First-principles data

Within PET-OMAD-S (machine-learned potential), Cu4In2Sn (R-3m) (external pressure of 6 GPa) is found to have an atomic volume of 15.8 Å3/atom. Within DFT (LDA), AsCl3 (R-3) is found to have a theoretical minimum direct band gap of 3.076 eV. CaMnF6 (P312) was studied in PBEsol+U, where its B_0 equals 58 GPa. Rb2ZnHgF6 (Fm-3m) was studied in DFT-PBEsol, where its mean electronic dielectric constant ε_∞ equals 2.828, its static refractive index n(0) averaged over directions equals 1.682 and its Δn (n_e − n_o) equals 0.000. Within AM05, Ba3Sn2Ge2 (Immm) is found to have a theoretical E_g of 0.00 eV. Ca2AgAuAs2 (Pmma) was studied in DFT-PBEsol, where its atomic volume equals 21.8 Å3/atom. YAgS2 (C2/m) was studied in DD-RSH-CAM, where its theoretical E_g equals 3.41 eV. CoCu (P-3m1) (external pressure of 15 GPa) was studied in PBEsol+DMFT, where its largest screened d-shell local moment in the paramagnetic phase equals 0.605 μ_B, its largest instantaneous d-electron local moment equals 1.549 μ_B and its ratio of the quasiparticle effective mass to the band mass equals 1.846. M'-LuTaO4 (+1% isotropic strain within the (100) plane) was studied in mBJ, where its hole conductivity effective mass (directional harmonic mean) equals 2.474 m0. Within SevenNet-0 (machine-learned potential), TaRhCoPt (Pmmm) is found to have an atomic volume of 14.4 Å3/atom. Within r2SCAN+rVV10, PdPbBr6 (R-3m) (remark: doubtful) is found to have an average electron effective mass of 0.15 m0. Within DFT-r2SCAN, rhombohedral double perovskite NiLa2MnO6 is found to have a magnetic moment of 0.50 μ_B/atom. In the lab, NiLa2MnO6 (P21/c) shows a saturation moment per atom of 0.439 μB (polycrystal, 5 K, magnetization up to 5 T).